* tetragonal Ti-Au compound TiAu₂ in I4/mmm, #139, +1.6% uniaxial deformation along [100]: r2SCAN (remark: without LO-TO splitting) maximum zone-center phonon frequency (no LO-TO splitting) 220 cm⁻¹
* tetragonal Cd₄SbAsBr₂ in I4̄, #82, same cell size and shape as Cd₄SbAsI₂: HSE06 calculated bandgap energy 1.19 eV
* tetragonal CsAgBr₂ (cesium silver bromide) in P4/nmm, #129: DSH+SOC calculated bandgap energy 4.75 eV
* monoclinic Mg₃Cd₂HgS₆ (magnesium cadmium mercury sulfide) in C2/m, #12: PBEsol V/N 23.9 A^3/atom
* rhombohedral LaHBr₂ in R3m, #160: optB88-vdW Voigt–Reuss–Hill shear modulus 16.77 GPa, E_VRH 41.83 GPa, c11 86.10 GPa, c12 21.41 GPa, c13 9.92 GPa, c33 29.76 GPa
* tetragonal Ti-Au-Rh compound Ti₃AuRh₂ in P4/mmm, #123: HSE06 calculated bandgap energy 0.00 eV
* orthorhombic AlB₃P₂As₂ in Cmm2, #35: PET-OMat-S (machine-learned potential) E_form -0.06 eV atom⁻¹
* W4STe7 in P3m1: rVV10 density ρ 9.020 g/cc, average nearest-neighbor distance 2.718 Å, cell length a 3.544 Å, c 28.10 Å, average W-site bond length (6 nearest neighbors) 2.730 Å
* orthorhombic SnPb₄S₃Se₂ in Imm2, #44: HSE06 calculated bandgap energy 0.54 eV
* tetragonal KNaSe (potassium sodium selenide) in P4/nmm, #129: MACE-MPA-0 (machine-learned potential) V/N 29.5 A^3/atom [measured: KNaSe (Pnma): volume = 28.00 Å³/atom (diffraction)]
* monoclinic Ca-Pd-Ag compound Ca₂Pd₂Ag in C2/m, #12: optPBE-vdW density of states N(E) averaged over approximately EF ± 0.4 eV 0.342 states/eV per atom
* monoclinic C₂F₄ in P2₁/c, #14: PBEsol+D3(BJ) calculated bandgap energy 4.74 eV
* tetragonal Ta-Ru-Cu compound TaRu₂Cu in I4̄m2, #119: r2SCAN density ρ 13.18 g/cc, average nearest-neighbor distance 2.652 Å, cell length a 3.750 Å, c 8.004 Å, average Cu-site bond length (12 nearest neighbors) 2.712 Å
* monoclinic ZnCdMgTeSe₂ in C2, #5: HSE06 B0 49 GPa
* Sr2PtO4 in Cmmm, on the lattice of Ca2PtO4: LDA calculated bandgap energy 0.61 eV
* zincblende BeSe in F4̄3m, #216, under 20 GPa pressure: SOGGA11 static dielectric constant 7.6
* monoclinic Ir₄In₄AlB (iridium indium aluminum boride) in C2/m, #12: PBEsol (remark: doubtful: the cell and its end members may not have kept one structure) enthalpy of mixing ΔH_mix from the Immm end members Ir₂In₂B and Ir₂In₂Al -23.18 meV/atom
* ScS in P-6m2, on the lattice of ScSe: HSE12+SOC density of states N(E) averaged over approximately EF ± 0.2 eV 1.107 states/eV per atom, mean Fermi velocity ⟨vF⟩ 2.916 10⁵ m/s
* rhombohedral SrCa₃P₂ (strontium calcium phosphide) in R3̄m, #166: r2SCAN+rVV10 density of states N(E) averaged over approximately EF ± 0.4 eV 0.458 states/eV per atom, enthalpy of mixing ΔH_mix from the R3̄m end members Sr₂P and Ca₂P 2.230 meV/atom
* Na5Li3O4 in P-43m: PBEsol (remark: doubtful) hole effective mass (harmonic mean over directions) 1.500 m_0
* Al4NPAs2 in Pm: r2SCAN calculated bandgap energy 0.16 eV
* orthorhombic Al₄P₂AsSb in Pmm2, #25, under 1 GPa pressure: PBEsol calculated direct gap Eg,dir 0.575 eV
* tetragonal BaCu₂As₂ (barium copper arsenide) in P4/mmm, #123: PBEsol calculated bandgap energy 0.00 eV
* trigonal Ti₂Ge₃C₅ in P3m1, #156: PBEsol static dielectric constant 18.4
* tetragonal PtPdNi₂Si₂ (platinum palladium nickel silicide) in P4mm, #99: MVS density of states N(E) averaged over approximately EF ± 0.2 eV 0.131 states/eV per atom
* cubic W₆AlSi (tungsten aluminum silicide) in Pm3̄, #200: HSE06 E_form -0.06 eV atom⁻¹
* rhombohedral MgBaS₂O₈ in R3̄, #148: DD-r2SCANH calculated bandgap energy 10.56 eV
* rhombohedral In₅NAs₃Sb in R3m, #160, under 1 GPa pressure: r2SCAN+SOC density of states N(E) averaged over approximately EF ± 0.2 eV 0.073 states/eV per atom
* hexagonal Ru-Pd compound RuPd₅ in P6̄2m, #189, +1.5% uniaxial deformation along [112̄0]: r2SCAN minimum optical phonon frequency ω_min at the Γ point (imaginary modes negative) 90.62 cm⁻¹
* hexagonal CsLaTe₂ (cesium lanthanum telluride) in P6₃/mmc, #194: PET-MAD-S 1.6 (machine-learned potential) c44 16.20 GPa, Poisson's ratio (Voigt–Reuss–Hill average) 0.251, polycrystalline longitudinal sound velocity 2.898 km s⁻¹, isotropic aggregate VS 1.670 km s⁻¹, ΘD (elastic) 157.0 K
* diamond-cubic Ge in Fd-3m: r2SCAN B0 71 GPa [measured: bulk modulus = 75 GPa (diamond, single crystal, adiabatic)]
* orthorhombic Ga₂Al₃N₅ (gallium aluminum nitride) in Imm2, #44, under 15 GPa pressure: r2SCAN cell length a 3.063 Å, b 15.32 Å, c 4.321 Å, density ρ 4.757 g/cc, average nearest-neighbor distance 1.859 Å, minimum distance from N to its nearest neighbors 1.845 Å